First-principles data

When the point defect Mn_{Li} in LiHS (space group Pmc2_1) (12.5% Mn) is calculated with GGA-PBEsol (remark: doubtful), the per-atom volume change ΔV/V_0 is -4.104 %.
We ran rev-vdW-DF2 on Bi substituting for Te (next to 2 Mo and 1 V) in Mo3VS2Te6 (space group Pmm2) (16.7% Bi) (remark: doubtful: the average over energy may be far from the value at the Fermi level itself, and can even change the other way) and found that its DOS within ~0.4 eV of E_F is 0.387 states/eV per atom.
We ran RPBE on a neutral Si vacancy (site 1 of 2) in HfSnSi2O8 (space group I-4m2) (36-atom cell, from the pure elements) (remark: doubtful: it includes the strain energy of another functional's geometry) and found that its formation energy is 13.75 eV.
When a (001)-oriented surface of B1 ZrC (7.0 Å film) is calculated with GGA-PBEsol, the specific surface energy is 1.85 J m-2. Experimentally, ZrC (Fm-3m) has a mean surface energy of 0.9 J/m².
We ran LDA on Cr4CdMgSe8 (space group F-43m) and found that its magnetic moment is 0.86 Bohr magnetons per atom.
We ran GGA-PBE on InN (space group F-43m) and found that its V/N is 16.1 Å3/atom. Measurements on InN (P63mc) find a volume of 15.39 Å³/atom (diffraction).
We ran GGA-PBE on MoNb (space group Cmmm) and found that its DOS within ~0.2 eV of E_F is 0.607 states/eV per atom and its average band velocity magnitude at E_F is 7.885 10⁵ m/s.
When a (11-20)-oriented surface of YKS2 (space group R-3m) (10.1 Å film) is calculated with GGA-PBEsol, the ionization potential (IP) is 4.48 eV.
When AlInGaAs3 (space group Cc) is calculated with HSE06 (remark: doubtful: it includes the strain energy of another functional's geometry), the energy of mixing ΔE_mix (reference states: In2GaAs3 and Al2GaAs3, both in space group Imm2) is 2.041 meV atom⁻¹.
When a (10-10)-oriented surface of ordered ZnS0.5Se0.5 (space group P6_3mc) (10.1 Å film) is calculated with LDA (remark: doubtful: it includes the strain energy of another functional's geometry), the specific surface energy is 0.62 J m-2.
When a (110)-oriented surface of MoGeSi (space group I4mm) (4.6 Å film) is calculated with GGA-PBE, the ⟨d_NN⟩ is 2.532 Å, the height difference between the highest and lowest nuclei in the film is 2.607 Å and the minimum distance between any two atoms is 2.480 Å.
We ran r²SCAN on Al3Ga3Sb2P4 (space group Cm) (remark: doubtful: it includes the strain energy of another functional's geometry) and found that its formation enthalpy is -0.46 eV per atom.